Compound  Symmetry  Case  Method  Remark  Calculated minimum direct band gap [eV]  observed
TiGeO4  Cmmm, No. 65  -  GW (G0W0 from PBE)  -  2.735  -
GaAl2N3  Cm, No. 8  -1.2% [100] uniaxial strain  HSE06@PBE  -  4.511  GaAl2N3 (alloy, P63mc): band gap 4.87 eV (film, optical transmittance and reflectance)
CaMg2Sb2  P-3m1  +1.5% biaxial strain in the (0001) plane  WC  -  1.115  -
anatase-type tin dioxide  I4_1/amd, No. 141  cell parameters taken from ZrO2  GW (G0W0 from PBE)  -  2.940  unstrained SnO2 (P42/mnm): band gap 3.6 eV (bulk)
ordered Sn0.5Ge0.25Si0.25  P-4m2, No. 115  -  HSE  -  0.655  -
RbScO2  P6_3/mmc, No. 194  (0001) plane strained biaxially by -4.5%  HSEsol  -  5.514  -
zirconium germanate  I-4m2, No. 119  -  revTPSS  -  3.315  -
Bi2Sc2SeTe5  -  sheet  HSE03  -  1.499  -
silica  P6_222, No. 180  -1% [0001] uniaxial strain  GLLB-SC  -  10.03  unstrained SiO2 (P42/mnm): optical gap 8.75 eV (single crystal, 290 K, optical absorption threshold)
O1-NiO2  P-3m1  +1.5% biaxial strain in the (0001) plane  HSE  -  2.367  -
germanium telluride  -  2D sheet  HSE06@PBE  -  1.028  -
ordered Hf0.25Ti0.75O2  C222, No. 21  (001) plane strained biaxially by -3%  HSE  -  3.627  -
ordered Ge0.125Si0.875  Pm, No. 6  -  PBE0@PBE  -  1.856  -
LaTe2I2  -  sheet, on the lattice of HfTe2I2  GGA-PBEsol  -  0.466  -
Sr2ZrPbO6  P4/mmm, No. 123  cell parameters taken from Ba2ZrPbO6  GGA-PBE  -  2.120  -
ZrSn3O8  P2, No. 3  -  B3LYP  -  4.138  -
ordered SrZr0.5Ti0.5O3  I4/m, No. 87  -0.5% [001] uniaxial strain  HSE03  -  3.960  -
InAgSi2O6  I-42m  -  revTPSS  -  1.292  -
InGaSb2  P3m1  -  r2SCAN0  doubtful: the run may have ended in a false, metastable or unconverged electronic or spin state  0.344  Ga0.5In0.5Sb (alloy, F-43m): band gap 0.34 eV
magnesium tin nitride  R3m, No. 160  cell parameters taken from MgGeN2  r²SCAN  -  0.679  unstrained MgSnN2 (alloy, Fm-3m): band gap 2.3 eV
Ga2B3P5  Imm2  -2.4% uniaxial strain along [001]  HSE06@PBE  -  1.355  -
Mg2TiSiO6  Cm, No. 8  -  vdW-DF-cx  -  2.124  -
NaLi2F3  P2/m  -1% biaxial strain in the (010) plane  HSE06@PBE  -  9.934  -
Pb2TiSnO6  P4/mmm, No. 123  -  GGA-PBE  -  2.169  -
molybdenum trioxide  -  2D sheet, strained +2.4% along both in-plane axes  HSE06@PBE  -  4.564  -
ordered In0.5Ga0.5As0.5P0.5  Cm, No. 8  -3% biaxial (010) strain at constant perpendicular cell length  HSE06@PBE  -  1.086  -
γ-Si3N4  Fd-3m  -  GGA-PBEsol  -  3.325  band gap 5.05 eV (γ, spinel, direct)
SiSbAsO7  P6_3, No. 173  (11-20) plane strained biaxially by +1.6%  HSE06@PBE  -  3.692  -
HfWO5  I4mm, No. 107  -  revPBE  -  1.610  -
wurtzite zinc oxide  P6_3mc, No. 186  -  PBE+D4  -  0.700  band gap 3.2 eV (wurtzite)
NaAgCl2  P-3m1  -2.25% biaxial strain in the (0001) plane  HSE06@PBE  -  3.133  -
ordered Hf0.25Zr0.75O2  P-4m2, No. 115  (001) plane strained biaxially by +1.5%  GGA-PBE  -  3.962  -